DFT results

Li3TaO4 (Pmn21) by DFT (LDA) → theoretical band gap 5.16 eV [measured: Li3TaO4 (alloy, Fm-3m): band gap 4.65 eV]
Ca2CrO3Br (P4/nmm) by rVV10 (remark: not the ground state) → theoretical band gap 0.81 eV
In2CuMnS4 (Pmm2) by DFT-HSE06 → theoretical band gap 0.00 eV
FeIr2 (P-3m1), magnetic ordering: UUD by DFT-HSE06 → theoretical band gap 0.00 eV
LaNi7O12 (Im-3) by DFT-HSE06 → theoretical band gap 0.00 eV
Ba2Se3 (P-1) by r2SCANh → theoretical band gap 2.05 eV
HfTi5C4 (P3m1), at 16 GPa by rev-vdW-DF2 → theoretical band gap 0.00 eV
NbMnRuGa (F-43m), -3% (001) biaxial strain by TM → theoretical band gap 0.00 eV